| Compound | Space group | Case | Method | Remark | Result | expt. |
|---|---|---|---|---|---|---|
| PdAgZnIn | F-43m | - | DFT-r2SCAN | - | elastic stiffness c44 46.51 GPa; Poisson's ratio (Voigt–Reuss–Hill average) 0.417 | - |
| SnZnS2 | P6_3mc | on the lattice of SnZnSe2 | DFT-HSE06 | - | average electron effective mass 0.47 m₀ | - |
| Ce2Pt4ZnSn3 | P-4m2 | -2.25% biaxial strain in the (110) plane, other dimensions held | DFT-PBEsol | - | total magnetic moment per atom 0.1 μB/atom | - |
| ZnP2 | R3m | - | DFT-HSE06 | doubtful: it includes the strain energy of another functional's geometry | E_form 0.2 eV atom⁻¹ | ZnP2 (tetragonal, P41212): formation enthalpy -101.7 kJ/mol (298 K) |
| LiMgFeO3 | Imm2 | -0.75% uniaxial strain along [001] | DFT-r2SCAN | - | total magnetic moment per atom 0.0 μB/atom | - |
| TiVO4 | Pmc21 | - | DFT (LDA) | doubtful: it includes the strain energy of another functional's geometry | E_form -3.0 eV atom⁻¹ | - |
| La3Y2LuO9 | P3m1 | - | DFT-PBEsol | - | average electron effective mass 2.06 m₀ | - |
| CaMg2Hf9P3 | P-3m1 | - | MACE-MPA-0 (machine-learned potential) | without LO-TO splitting | ω_max(Γ) 462 cm^-1 | - |
| LuCu4Al8 | I4/mmm | - | r2SCAN-L | - | calculated band gap E_g 0.0 eV | - |
| CsNa2Bi | Fm-3m | on the lattice of CsNa2Sb | HSEsol | - | average electron effective mass 0.07 m₀ | - |
| AgAlO2 | R-3m | on the lattice of AgGaO2 | DFT-PBEsol | - | elastic stiffness c33 369.3 GPa; elastic stiffness c44 28.82 GPa; Poisson's ratio (Voigt–Reuss–Hill average) 0.279; longitudinal wave velocity of the polycrystalline aggregate 5.809 km/s; polycrystalline transverse sound velocity 3.215 km/s; θ_D^el 466.7 K | - |
| rock-salt NaF | - | -1.6% biaxial strain in the (001) plane | PBEsol+D3(BJ) | - | cell volume per atom 12 Å3/atom | unstrained NaF (Fm-3m): volume 12.44 Å³/atom (303 K, diffraction) |
| Sr2IrRhZn4 | Amm2 | +2.25% shear strain between [001] and [100] | HISS | - | calculated band gap E_g 0.0 eV | - |
| Cd6TiO8 | Fm-3m | at 2 GPa | MGGAC | - | calculated band gap E_g 1.1 eV | - |
| ordered Ba0.25Ca0.75S | Cmmm | - | LDA (VWN) | - | calculated band gap E_g 2.0 eV | - |
| Rh3AgCu2Al2 | Pmmm | +0.8% uniaxial strain along [010] | DFT-PBEsol | - | density of electronic states g(E) within roughly 0.2 eV on either side of the Fermi level 0.369 states/eV per atom; ΔE vs. the undeformed cell 0.618 meV atom⁻¹; uniaxial tensile stress (negative in compression) 1.838 GPa | - |